DFT results

crystal; symmetry; method; remark; average volume per atom [Å³ per atom]; measured
NaLiTiTeO6; R3; hybrid DFT (HSE06); -; 12.1; -
yttrium diselenide; P4/nmm; DFT (r2SCAN); -; 22.9; -
Sc3PtAu2; P4/mmm; DFT-PBEsol; -; 18.4; -
ZrTiSe2Te2; P3m1; r2SCAN+D3(BJ); -; 26.5; -
3R-molybdenum disulphide; R3m; rev-vdW-DF2; -; 17.8; volume = 17.73 Å³/atom (diffraction)
Mg3HfAu4; P4/mmm; DFT (r2SCAN); -; 18.0; -
SnTe3; Cmcm; vdW-DF-cx; doubtful: it relaxed to a cell whose proportions differ from the given one's by over 8%; 30.8; -
ordered Ta1.5Nb1.5Pt; Pmm2; DFT (LDA); -; 16.6; -